## YbB₆ (Pm3̄m)
optB86b-vdW results
longitudinal acoustic velocity (vL): 6.81 km s⁻¹
shear wave velocity: 3.76 km s⁻¹
Debye temperature (ΘD): 525 K
measured: Debye temperature = 265 K (298 K, from elastic constants, derived from measured elastic constants)

## rock-salt CeN
r2SCAN+rVV10 results
lattice parameter a: 5.058 Å
measured: a = 5.02 Å (NaCl type)

## HgCr2S4 (Fd-3m)
r2SCAN+D4 results
remark: the highest polar mode's
frequency of the q = 0 transverse optical mode: 364 cm^-1

## Fe₂(SeO₃)₃ (P6₃/m)
LAK results
enthalpy of formation: -1.21 eV per atom
measured: Fe2(SeO3)3 (phase not stated): formation enthalpy = -1706.2 kJ/mol, or -1.2631 eV/atom (298 K)

## infinite-layer LaNiO₂
rVV10 results
c33: 238 GPa
c44: 40.1 GPa
c66: 76.0 GPa

## MgFe₂O₄ (Imma)
r2SCAN+U results
remark: with HSE06's ε∞
frequency of the highest optical mode at Γ with LO–TO splitting: 733 cm^-1

## Pb₂MnO₄ (P4̄2₁c)
DFT-HSE06 results
spin magnetic moment of Mn: 2.59 μB

## sanmartinite (ZnWO₄)
BEEF-vdW results
enthalpy of formation: -1.94 eV per atom
measured: formation enthalpy = -293 kcal/mol (298 K)

## β-Ag₈SnSe₆
HSE06, corrected for spin-orbit coupling results
remark: it relaxed far from the starting structure
calculated Eg: 0.70 eV
measured: band gap = 0.83 eV (optical absorption edge)

## α-SnS (Pnma)
PBE0 results
lattice parameter a: 11.392 Å
cell length b: 3.975 Å
length of lattice vector c: 4.466 Å
measured: a = 11.201, b = 3.988, c = 4.332 Å (powder XRD, on the paper's own axes)

## 1T-TiS₂
optB86b-vdW results
volume: 18.8 Å³ per atom
measured: volume = 18.96 Å³/atom (diffraction)

## Ni₂Mo₃O₈ (P6₃mc)
DFT-r2SCAN results
volume: 10.8 Å³ per atom

## zinc-blende InP (F-43m)
AM05 results
lattice parameter a: 5.886 Å
measured: a = 5.869 Å (zincblende, table headed low temperature)

## beta-FeB
LAK results
lattice parameter a: 5.668 Å
cell length b: 2.966 Å
length of lattice vector c: 4.210 Å
measured: a = 5.501, b = 2.948, c = 4.06 Å (powder X-ray diffraction, on the paper's own axes)

## marcasite-type RuAs2 (Pnnm), on the r2SCAN structure
DD-RSH-CAM with spin-orbit coupling results
calculated minimum direct band gap: 1.35 eV

## zinc-blende AlP, at the r²SCAN equilibrium geometry
diffusion Monte Carlo results
energy of cohesion: 4.19 eV per atom
measured: cohesive energy = 4.26 eV per atom